Calculated properties

## ordered SiS₀.₅Se₁.₅ [Cm]
r²SCAN+rVV10 results
formation energy: -0.57 eV per atom

## Ga7P5Sb2 [R3m]
PET-MAD-S 1.6 (machine-learned potential) results
formation energy: -0.37 eV per atom

## MgZn2Se2Te [Imm2]
SCAN0 results
calculated smallest direct gap: 3.128 eV

## Co1 Pd5 [P6̄2m], under biaxial strain of +1.5% in the (101̄0) plane
GGA-PBEsol results
lowest optical phonon at the zone centre (negative if imaginary): 96.02 cm⁻¹

## As4 Mg2 Sr3 [C2/m]
GGA-PBEsol results
volume: 25.8 Å³ per atom

## Pd2 Ti3 W1 [Cmmm], at a pressure of 3 GPa
HSE06 results
lowest optical phonon at the zone centre (negative if imaginary): 88.93 cm⁻¹

## Ag1 In3 La2 [P3m1]
GGA-PBEsol results
volume: 26.6 Å³ per atom

## Ag2 Al1 [P2₁/m]
N12 results
volume: 16.6 Å³ per atom

## As1 Ge2 P2 Sb1 Zn2 [P1], under biaxial strain of +0.8% in the (001) plane
r²SCAN+D3(BJ)-ATM results
energy relative to the unstrained cell: 1.017 meV/atom
mean in-plane stress, positive in tension: 0.908 GPa

## O6 Pb1 Sn1 Ti2 [Amm2], under biaxial strain of +3.6% in the (001) plane
GGA-PBEsol results
energy relative to the unstrained cell: 12.71 meV/atom
mean in-plane stress, positive in tension: 4.818 GPa

## Se1 Ti2 [P6₃/mmc], in the unit cell of Hf₂Se
GGA-PBEsol results
lowest optical phonon at the zone centre (negative if imaginary): 77.97 cm⁻¹

## alpha-BeO
HSE06 results
volume: 6.8 Å³ per atom
experiment: volume = 6.90 Å³/atom (diffraction)

## Hf2 N6 Ti3 Zr1 [C2/m], at a pressure of 9 GPa
GGA-PBEsol results
lowest optical phonon at the zone centre (negative if imaginary): 113.7 cm⁻¹

## Fe1 Ir5 [Cmmm]
r²SCAN+SOC results
magnetic moment: 0.00 μB per atom

## C2 Ta1 V2 [R3̄m]
r²SCAN results
lattice constant a: 3.019 Å
lattice constant c: 21.02 Å
density: 9.208 g/cm³
mean distance to the nearest neighbour: 2.062 Å

## Ba1 Hf1 N2 O8 [C2/m]
DD-r²SCANH results
calculated smallest direct gap: 6.925 eV

## Au1 Ga1 Ti1 Zn1 [Pmmm]
r²SCAN+rVV10 results
density of states within about 0.2 eV of the Fermi level: 0.498 states/eV per atom
mean Fermi velocity: 4.963 10⁵ m/s

## In2 Mo1 O8 Te1 [Cmmm]
HSE06 results
volume: 12.1 Å³ per atom

## Al1 In1 N3 Sc1 [P3m1], under biaxial strain of -1% in the (0001) plane
PET-OMat-S (machine-learned potential) results
volume: 10.8 Å³ per atom

## MoNi4 [I4/m], -1.5% biaxial strain in the (001) plane
SevenNet-0 (machine-learned potential) results
volume: 11.6 Å³ per atom
experiment: unstrained MoNi4 (I4/m): volume = 11.66 Å³/atom (diffraction)

## Al1 As1 B5 P5 [Pm], under uniaxial strain of -1% in the [010] direction
r²SCAN+SOC results
volume: 13.3 Å³ per atom

## Ca1 In1 O1 Sr2 [P4/mmm]
GGA-PBEsol results
density of states within about 0.4 eV of the Fermi level: 0.523 states/eV per atom
highest zone-centre vibration of the computed cell: 380.1 cm⁻¹

## Ca1 Ge1 O8 P2 [C2/m], in the unit cell of SrGeP₂O₈
B1WC results
calculated band gap: 5.84 eV

## Nb1 Pt1 S6 Sn1 [P3m1]
rVV10 results
elastic constant C33: 39.82 GPa
elastic constant C44: 13.52 GPa
Poisson's ratio (Hill average): 0.253

## 4H-ZnS [P6₃mc], +6.75% shear, axes [11̄00] and [112̄0]
optB88-vdW results
energy relative to the unstrained cell: 8.910 meV/atom
shear stress: 2.099 GPa

## Br3 Cl1 Ge1 Na2 [Immm]
HSE06 results
formation energy: -1.19 eV per atom

## Ag1 Al1 S2 [R3̄m], under biaxial strain of -1% in the (0001) plane
PET-OMat-S (machine-learned potential) results
energy relative to the unstrained cell: 1.798 meV/atom
mean in-plane stress, positive in tension: -1.452 GPa

## Ag1 O4 P1 Zn1 [I4̄], +1.6% biaxial strain in (001), no Poisson relaxation
MS0 results
energy relative to the unstrained cell: 3.458 meV/atom
mean in-plane stress, positive in tension: 2.592 GPa

## Be1 Cd2 Te3 [P3m1], under biaxial strain of -2.4% in the (0001) plane
DD-r²SCANH+SOC results
calculated band gap: 1.78 eV

## 1T-PtS2 [P-3m1], +3% biaxial strain in the (10-10) plane
GFN1-xTB (tight binding) results
volume: 16.5 Å³ per atom
experiment: unstrained PtS2 (P-3m1): volume = 18.26 Å³/atom (diffraction)

## H4 K1 Mg1 Rb1 [I4mm], at a pressure of 10 GPa
GGA-PBEsol results
volume: 12.5 Å³ per atom

## ordered In₀.₂₅Ga₀.₇₅P [Pmm2]
HSE06 results
remark: doubtful: it includes the strain energy of another functional's geometry
formation energy: -0.45 eV per atom